Simulation summary

PET-OMat-S (machine-learned potential) gives CsCl-type AlDy a volume of 23.2 Å³ per atom. PET-MAD-S 1.6 (machine-learned potential) gives CInZr2 MAX phase [No. 194] a volume of 18.5 Å³ per atom. r2SCAN gives ScMgGe (scandium magnesium germanide) [No. 194] a volume of 18.9 Å³ per atom. SevenNet-l3i5 (machine-learned potential) predicts that Ag3P (silver phosphide) [No. 194] has a volume of 18.3 Å³ per atom. PET-OMAD-S (machine-learned potential) predicts that C3GeSi4 [No. 38] has a volume of 12.6 Å³ per atom. PBEsol predicts that Ta3SnS6 [P63/mcm] (-1.6% biaxial strain in the (11-20) plane) has a volume of 20.1 Å³ per atom. LDA gives Janus SSeSn [No. 156] a volume of 23.1 Å³ per atom. MACE-MPA-0 (machine-learned potential) gives CuMnSb [I-4m2] (-1% biaxial strain in the (100) plane) a volume of 18.8 Å³ per atom. PBEsol predicts that ordered In0.6Ga0.4P [No. 160] (under biaxial strain of -4.5% in the (0001) plane) has a volume of 21.8 Å³ per atom. SevenNet-l3i5 (machine-learned potential) gives OsFeSb3As [Pm] (+3% uniaxial strain along [010]) a volume of 19.9 Å³ per atom. WC predicts that ordered Hg0.2Zn0.8S0.6Se0.4 [No. 8] (under biaxial strain of -2% in the (0001) plane) has a volume of 21.4 Å³ per atom. PBE predicts that ZnInAlO4 (zinc indium aluminum oxide) [No. 74] has a volume of 11.5 Å³ per atom. Measurements on AgInO2 (R-3m) find a volume of 14.63 Å³/atom (diffraction). PBEsol predicts that 3R-AgInO2 has a volume of 14.7 Å³ per atom. PBE predicts that Ta2WPtSi4 (tantalum tungsten platinum silicide) [No. 6] (uniaxial strain ∥ [010]: -1.5%) has a volume of 15.2 Å³ per atom. PET-OMAD-S (machine-learned potential) predicts that ordered In0.5Al0.5P0.5As0.5 [No. 25] has a volume of 24.0 Å³ per atom. As measured, HgS (F-43m) has a volume of 25.05 Å³/atom (diffraction). rev-vdW-DF2 predicts that rock-salt HgS [Fm-3m] (started as R3m) has a volume of 21.2 Å³ per atom. PBEsol predicts that Zr3N4 (zirconium nitride) [No. 220] has a volume of 15.6 Å³ per atom. Experimentally, unstrained GaSe (P63/mmc) has a volume of 24.24 Å³/atom (diffraction). vdW-DF-cx predicts that β-GaSe [No. 194] (under biaxial strain of +1.6% in the (0001) plane) has a volume of 25.4 Å³ per atom. SevenNet-l3i5 (machine-learned potential) gives CuF4Sb [No. 65] (at 12 GPa) a volume of 13.2 Å³ per atom. MACE-MPA-0 (machine-learned potential) gives ordered Mg0.75Cd0.125Zn0.125S [No. 65] a volume of 18.0 Å³ per atom. WC predicts that Sr2PbNbO6 (strontium lead niobium oxide) [No. 123] has a volume of 14.9 Å³ per atom. Experiment gives unstrained ZnS (P63mc) a volume of 19.81 Å³/atom (diffraction). Stillinger-Weber (force field) predicts that wurtzite ZnS [P63mc] (+1.5% biaxial strain in the (10-10) plane) has a volume of 20.0 Å³ per atom. PBEsol predicts that ordered Cd0.5Zn0.5O [No. 8] (under biaxial strain of -2% in the (001) plane) has a volume of 13.5 Å³ per atom. MACE-MPA-0 (machine-learned potential) predicts that MnFePdNi5 [Immm] (-1.2% biaxial strain in the (010) plane) has a volume of 11.8 Å³ per atom. PBE gives C15 CaPd2 a volume of 19.3 Å³ per atom. PET-MAD-S 1.6 (machine-learned potential) gives BaCaHfZrO6 [Pmmm] a volume of 14.2 Å³ per atom. PBE predicts that ordered W0.5Mo0.5 [No. 166] has a volume of 16.3 Å³ per atom. MACE-MPA-0 (machine-learned potential) gives GaTiTaO6 (gallium titanium tantalum oxide) [No. 102] (at 2.5 GPa) a volume of 10.9 Å³ per atom. PBE predicts that ScLuO3 (scandium lutetium oxide) [No. 156] has a volume of 12.0 Å³ per atom. PET-OMAD-S (machine-learned potential) gives β-AsLi3O4 a volume of 10.6 Å³ per atom. In experiments on unstrained Zr0.5Ti0.5Se2 (P2/m), the volume is 23.13 Å³/atom (diffraction). LDA predicts that ordered Zr0.5Ti0.5Se2 [No. 10] (under biaxial strain of +0.5% in the (100) plane) has a volume of 22.0 Å³ per atom. GFN1-xTB (tight binding) gives AlAsIn2P2 [No. 156] (at 6 GPa) a volume of 22.9 Å³ per atom.